Calculated properties

When Ca2Hf2S3O3 [Fmm2] is calculated with HSE06, the calculated minimum direct band gap is 2.575 eV and the hole effective mass (harmonic mean over directions) is 0.714 m0.
When VNi2Ga [P21/m] is calculated with r2SCAN, the mean distance d_avg of the 11 nearest atoms from the Ga site is 2.570 Å.
When beta-MoGe2 [I4/mmm] is calculated with rSCAN, the near-Fermi-level density of states (DOS, window half-width ≈ 0.2 eV) is 0.163 states/eV per atom and the average band velocity magnitude at E_F is 4.154 10⁵ m/s.
We ran r2SCAN on monoclinic Pb4Na2Rb2SbAs3 [Cm] ((001)-plane biaxial strain: +2%, cell clamped out of plane) and found that its calculated minimum direct band gap is 0.726 eV.
When In4Ga3P6Sb [R3m] (on the lattice of In4Ga3As6Sb) is calculated with HISS+SOC, the calculated energy band gap is 0.00 eV.
When monoclinic VMgPO6 [Cm] is calculated with HSE06, the average electron effective mass is 2.35 m0.
When rock-salt GaN [Fm-3m] (-1.5% biaxial strain in the (110) plane) is calculated with N12, the V/N is 9.0 Å3/atom. As measured, unstrained GaN (P63mc) has a volume of 11.52 Å³/atom (diffraction).
When monoclinic W6Mo [C2/m] (under 12 GPa) is calculated with optB88-vdW, the near-Fermi-level density of states (DOS, window half-width ≈ 0.2 eV) is 0.503 states/eV per atom.
When 1T-niobium(IV) selenide (uniaxial [11-20] strain of +1.2%) is calculated with rVV10, the near-Fermi-level density of states (DOS, window half-width ≈ 0.2 eV) is 0.660 states/eV per atom, the average band velocity magnitude at E_F is 4.182 10⁵ m/s, the strain energy per atom is 1.089 meV atom⁻¹ and the axial stress under uniaxial loading (tensile positive) is 1.215 GPa.
When orthorhombic AlHf3C [Cmcm] is calculated with r2SCAN, the near-Fermi-level density of states (DOS, window half-width ≈ 0.2 eV) is 0.488 states/eV per atom.
We ran PBEsol on cubic Co7Mn [Fm-3m] (+2% (001) biaxial strain) and found that its V/N is 10.6 Å3/atom.
When Zr3TiS8 [Cmmm] is calculated with PBE0, the calculated energy band gap is 1.69 eV.
When cubic tin ditelluride (SnTe2) [Pa-3] (-3% (111) biaxial strain) is calculated with PBEsol, the V/N is 34.4 Å3/atom.
When trigonal Ga3Fe2 [P-3m1] is calculated with MACE-MPA-0 (machine-learned potential), the bulk elastic modulus is 108 GPa.
When C7H10Se5 [P1] is calculated with LDA, the calculated minimum direct band gap is 1.439 eV.
When hexagonal Zn2AuSr2Sb3 [P63/mmc] (under 0.5 GPa) is calculated with r2SCAN, the calculated energy band gap is 0.00 eV.
We ran PET-OMat-S (machine-learned potential) on orthorhombic PtPdRhZr [Pmmm] and found that its E_form is -0.88 eV/atom.
When CuO2F [C2221] is calculated with r2SCAN+D3(BJ) (remark: doubtful), the cell parameter a is 5.692 Å.
When orthorhombic Cu3BrI2 [Imm2] is calculated with MS-PBEl, the hole effective mass (harmonic mean over directions) is 0.512 m0.
We ran HSE06+BSE on rhombohedral TiBi2SrO6 [R3] (under 12 GPa) and found that its binding energy E_b of the lowest-energy direct exciton is 0.351 eV, its energy of the lowest optically active exciton is 3.604 eV and its n_BSE(589 nm) is 2.725.
When VMo3Au2 [P1] is calculated with PET-MAD-S 1.6 (machine-learned potential), the bulk elastic modulus is 185 GPa.
When PbHgSSe [P3m1] is calculated with r2SCAN, the V/N is 32.2 Å3/atom.
When Ca4TiN4 [P-1] (-3% uniaxial strain along [001], other dimensions held) is calculated with r2SCAN, the calculated energy band gap is 2.00 eV.
When monoclinic CdMg2Cl6 [C2/m] is calculated with rev-vdW-DF2, the V/N is 23.1 Å3/atom.
We ran r2SCAN on tetragonal Cu3MoTi4 [P4/mmm] (-2.4% uniaxial deformation along [100], cell otherwise fixed) and found that its net spin moment is 0.28 Bohr magnetons per atom.
When orthorhombic Ge3Sn2SeTe4 [Imm2] (+1% (001) biaxial strain) is calculated with HSE06, the longest Te bond length in the first coordination shell is 3.410 Å and the lattice strain perpendicular to the (001) planes is -0.731 %.
When rhombohedral BiSr2I [R-3m] is calculated with r2SCAN, the bulk elastic modulus is 22 GPa.
We ran PBEsol on tetragonal Mn4YBaP4 [P4/mmm] and found that its net spin moment is 0.52 Bohr magnetons per atom.
When tetragonal Pd5Pt2Fe3 [P4/mmm] is calculated with optPBE-vdW, the net spin moment is 1.09 Bohr magnetons per atom.
We ran PET-OMat-S (machine-learned potential) on trigonal Co8Mo3Ti [P3m1] and found that its bulk elastic modulus is 189 GPa.
When AgTlTe2 [I-42d] is calculated with HSE06, the V/N is 35.2 Å3/atom. Measurements on AgTlTe2 (I-4m2) find a volume of 29.23 Å³/atom (diffraction).
We ran r2SCAN on ZrSi2 [P6222] and found that its V/N is 16.6 Å3/atom. Measurements on ZrSi2 (Cmcm) find a volume of 16.71 Å³/atom (diffraction).